Computed values

- Mg2ZnHg3Se3Te3 (Cm): mTASK calculated direct band gap 1.225 eV
- pyrite-type germanium dioxide: PBEsol+D3(BJ) calculated direct band gap 1.231 eV [expt.: GeO2 (rutile, P42/mnm): band gap = 4.68 eV (10 K, optical absorption)]
- Hf2TiSiO8 (I-4m2), at 6 GPa: HSE calculated direct band gap 5.627 eV
- Ag2KPSe4 (I-42m, tetragonal): GGA-PBEsol calculated direct band gap 0.844 eV
- Sn2Ge3SiN8 (R3m), +1.5% uniaxial strain along [0001], other dimensions held: HSE calculated direct band gap 2.576 eV
- SrGe2Br6 (C2/m, monoclinic): evGW0@r2SCAN calculated direct band gap 4.202 eV
- BaHOI (P6_3mc, hexagonal), under 1.5 GPa: LDA calculated direct band gap 3.669 eV
- Li5InO4 (P2/m): GW (G₀W₀@r2SCAN) calculated direct band gap 5.863 eV
- Ba2AlNbO6 (Fm-3m), +3% uniaxial strain along [111]: M06-SX calculated direct band gap 4.929 eV
- Mg4PbSeTe4 (I4/mmm, tetragonal), under 4 GPa: LDA calculated direct band gap 0.718 eV
- 6H-silicon carbide (P6_3mc, hexagonal), under 2.5 GPa: HSE calculated direct band gap 4.156 eV [expt.: SiC (cubic, F-43m) at ambient pressure: smallest direct gap = 6.0 eV (300 K)]
- gold(III) phosphate (C2/c, monoclinic): GGA-PBEsol calculated direct band gap 1.799 eV
- CdBa2H6 (P-3m1, trigonal), in the Ba2MgH6 lattice: GGA-PBEsol calculated direct band gap 1.272 eV
- K3SbS3 (R3m): HISS calculated direct band gap 4.058 eV
- Pb6Se5Te (C2/m, monoclinic): HISS+SOC calculated direct band gap 0.317 eV
- SnY2Te4 (C2/m, monoclinic): HSE calculated direct band gap 1.489 eV
- geikielite (MgTiO3) (R-3): B1WC calculated direct band gap 5.220 eV [expt.: band gap = 3.7 eV (geikielite)]
- PtSBr2 (P2_1/m, monoclinic), +2% biaxial strain in (100), no Poisson relaxation: TPSS calculated direct band gap 1.554 eV
- hafnium oxide (Pca2_1, orthorhombic), -2% uniaxial deformation along [010]: HSE calculated direct band gap 6.217 eV [expt.: unstrained HfO2 (monoclinic, P21/c): smallest direct gap = 5.61 eV (powder, 300 K, diffuse reflectance)]
- titanium orthosilicate (I-4, tetragonal), biaxially strained by -1% in the (001) plane: HSE calculated direct band gap 6.119 eV
- Li2InGaSe4 (I-4), at 1.5 GPa: PBEsol+D3(BJ) calculated direct band gap 2.015 eV
- CdI2-type hafnium disulfide, +1% uniaxial deformation along [1-100]: LDA (VWN) calculated direct band gap 1.691 eV
- coesite (SiO2) (C2/c), +0.5% biaxial strain in the (010) plane: r2SCAN+D4 calculated direct band gap 6.654 eV [expt.: unstrained SiO2 (P42/mnm): optical gap = 8.75 eV (single crystal, 290 K, optical absorption threshold)]
- SnRhHfLi (F-43m, cubic): LDA calculated direct band gap 1.886 eV
- ZnMg3Se4 (R-3m, rhombohedral): GW (G₀W₀@r2SCAN) calculated direct band gap 2.506 eV
- InTlCs2Br4 (P2/m, monoclinic): HISS+SOC calculated direct band gap 3.658 eV
- RbK2NaI4 (P2/m): HSE12s calculated direct band gap 4.655 eV
- SiCN2 (Pmn21), +3% biaxial strain in the (001) plane: mTASK calculated direct band gap 2.577 eV
- Sr2CAs2ClBr (Cm), -1.5% uniaxial strain along [010], other dimensions held: HSE calculated direct band gap 1.945 eV, strain energy 0.694 meV/atom, uniaxial stress (+ tensile, − compressive) -0.508 GPa
- In4GaAs4Sb (R3m): HSE12 calculated direct band gap 0.555 eV
- ZnSr2O3 (Pnma, orthorhombic), biaxially strained by +2% in the (100) plane: r2SCAN+D3(BJ) calculated direct band gap 3.121 eV
- Te2Se (P63mc), +2% uniaxial strain along [1-100]: HSE06+D3 calculated direct band gap 0.833 eV, strain energy 2.183 meV/atom, uniaxial stress (+ tensile, − compressive) 1.116 GPa